Simulation summary

With HSE06@PBE, we obtain for Cd4S2SeTe (space group Cm) a calculated Eg (direct) of 1.215 eV.
With HSE06+D3(BJ), we obtain for BaIn2SbP (space group P63mc) (remark: doubtful: the step to a band edge, which was taken from another method's bands, may not hold here) a calculated Eg (direct) of 0.361 eV.
Calculations on Zn3S2Se (space group C222) (+2.4% uniaxial strain along [010]) with HSE06@PBE yield a calculated Eg (direct) of 1.854 eV.
Calculations on zirconium tungsten oxide (ZrWO5) (space group I4mm) (at 20 GPa) with HSE06@PBE yield a calculated Eg (direct) of 3.380 eV.
With HSE06@PBE, we obtain for cubic perovskite CsHgF3 (+2.4% biaxial strain in the (001) plane) a calculated Eg (direct) of 4.803 eV.
Calculations on CsO3Cl (space group R3m) (-1.5% biaxial strain in the (11-20) plane) with PBE0@PBE yield a calculated Eg (direct) of 7.814 eV.
Calculations on magnesium cadmium sulfide (MgCd2S3) (space group I-4m2) with HSE06@PBE yield a calculated Eg (direct) of 2.566 eV.
Calculations on cadmium zinc tin oxide (CdZnSnO4) (space group Imma) with HSE06@PBE yield a calculated Eg (direct) of 2.082 eV.
Experiment gives InGaO3 (β-Ga2O3 type, C2/m) a band gap of 3.3 eV (approximate). With HSE06@PBE, we obtain for InGaO3 (space group R3c) a calculated Eg (direct) of 3.406 eV.
With HSE06@PBE, we obtain for Cd4Mg2SeS5 (space group P3m1) a calculated Eg (direct) of 1.874 eV.
With PBEsol, we obtain for ordered Sc0.5In0.5N (space group Pmm2) (+0.75% biaxial strain in the (001) plane) a calculated Eg (direct) of 1.405 eV.
Calculations on Ce2SnPbO6 (space group R3) with PBEsol yield a calculated Eg (direct) of 1.247 eV.
With HSE06, we obtain for hafnium tin titanium oxide (Hf2SnTiO8) (space group I-42m) a calculated Eg (direct) of 3.790 eV.
In the lab, ZnTe (F-43m) shows a band gap of 2.39 eV (2 K). Calculations on ZnTe (space group P63mc) with GLLB-SC yield a calculated Eg (direct) of 2.115 eV.
Calculations on ordered Ga0.875Al0.125P (space group P-4m2) with HSE06@PBE yield a calculated Eg (direct) of 2.228 eV.
Calculations on TiS2 (space group P-3m1) (on the lattice of SnS2) with HSE06 (remark: doubtful: the step to a band edge, which was taken from another method's bands, may not hold here) yield a calculated Eg (direct) of 1.048 eV.